DFT results

The Al_{Ge} defect in MgYGe (I4/mmm) (1/10 substitution) was studied in GGA-PBEsol, where its substitution energy E_sub equals 1.52 eV.
V2Pd5 (C2/c) was studied in SevenNet-0 (machine-learned potential), where its mean atomic volume equals 14.7 Å³ per atom.
the BeZnS₂(010) surface (Pmn2₁) (film thickness 14.5 Å) was studied in HSE, where its calculated electronic band gap equals 3.91 eV.
The V_{Si} (q = 0) defect in AuCu₄Si (C2/m) (24-atom simulation cell, with respect to the elemental phases) was studied in r2SCAN+SOC (remark: doubtful: it includes the strain energy of another functional's geometry), where its ΔEf equals 0.20 eV.
Within HSE06+D3, a 2D sheet of SnPt₂Se₆ (P-31m) (1-layer) is found to have an ionization potential of 6.33 eV.
Within vdW-DF-cx, the B_{Al} defect in orthorhombic silver aluminum oxide (1/8 substitution) (remark: doubtful: it includes the strain energy of another functional's geometry) is found to have a substitution energy E_sub of 1.43 eV.
Within vdW-DF2, the V_{Te} (q = 0) defect (site 2 of 2) in Ba₄SeTe₃ (Cmmm) (32-atom host supercell) is found to have a total magnetic moment per cell of 0.000 μB and a largest atomic spin magnetic moment of 0.000 μB.
Within GGA-PBEsol, the Y₆PdBi₂(10-10) surface (P-62m) (film thickness 7.2 Å) is found to have an electronic DOS in a window of about ±0.2 eV centered on the Fermi energy of 1.295 states/eV per atom.
Within DFT-LDA, SrCaMgP₂ (Cmc2₁) (remark: doubtful: it includes the strain energy of another functional's geometry) is found to have a formation enthalpy of -1.13 eV atom⁻¹.
Experiment gives AgNCO (P21/m) a = 5.474, b = 6.378, c = 3.417 Å (neutron powder diffraction, on the paper's own axes). Within r2SCAN+D3(BJ), AgNCO (P2₁/m) is found to have a cell length a of 3.667 angstrom, a unit-cell parameter b of 5.837 angstrom and a unit-cell edge length c of 5.771 angstrom.
Cs₂Ag₂CrTe₄ (C2/m) was studied in HSE, where its magnetization M equals 0.29 μB/atom.
Na₂LaSbTe₃S (Pm) was studied in r²SCAN, where its Debye temperature from elastic wave velocities equals 187.3 K.
The I_{S} defect (site 3 of 4) in a sheet of WReS₄ (1/24 substitution) was studied in r²SCAN, where its cell length a equals 6.543 angstrom, its unit-cell parameter b equals 6.457 angstrom, its distance between the outermost atomic planes equals 3.555 angstrom, its average nearest-neighbor distance at the 3-coordinate dopant site equals 2.862 angstrom and its change in the in-plane area per atom equals 1.155 %.
Within r2SCAN+rVV10, the As_{S} defect (site 2 of 3) in NbW₃S₃Se₅ (Pm) (1/6 substitution) is found to have an electronic DOS in a window of about ±0.4 eV centered on the Fermi energy of 0.372 states/eV per atom.
Within PBEsol+DMFT, the V_{Nb} (q = 0) defect in Ta₃Nb₂ (I4/mmm) (25-atom host supercell) is found to have a maximum dynamically screened moment of a d shell in the paramagnetic state of 0.159 μB and a maximum short-time (τ = 0) d-shell moment of 1.739 μB.
Within r2SCAN+rVV10, MgCuP (P-62m) is found to have a formation enthalpy of -0.50 eV atom⁻¹.
Within r²SCAN, Hf₃Zr₂TiAg₆ (Cmm2) is found to have a transverse elastic wave velocity in the polycrystal of 2.284 km/s and a Debye temperature from elastic wave velocities of 284.3 K.
Within r²SCAN, the (100) surface of CaSc2Pd2 (P4/mbm) (3.9 Å film) is found to have a calculated electronic band gap of 0.00 eV.
Mg2Ag2BiSb (Imma) was studied in MACE-MPA-0 (machine-learned potential), where its formation enthalpy equals -0.18 eV atom⁻¹.
The P_{Se} defect in CuIn₅S₄Se₄ (P-42m) (1/8 substitution) was studied in r²SCAN, where its substitution energy E_sub equals 1.63 eV.
Within HSE, the Pd_{Nb} (q = 0) defect in TiNbPdZn (P4mm) (32-atom host supercell) (remark: doubtful: the average over energy may be far from the value at the Fermi level itself, and can even change the other way) is found to have an electronic DOS in a window of about ±0.4 eV centered on the Fermi energy of 0.497 states/eV per atom.
Within r²SCAN, the As_{Mg} defect (6-fold site) in tetragonal magnesium orthotitanate (1/8 substitution) is found to have a substitution energy E_sub of 6.54 eV.
Within vdW-DF2, SrZn₁₁ (I4₁/amd) is found to have an electronic DOS in a window of about ±0.4 eV centered on the Fermi energy of 0.211 states/eV per atom.
The Ta_{Zr} defect in ZrNbW₄ (F-43m) (1/4 substitution) was studied in HSE, where its substitution energy E_sub equals 0.64 eV.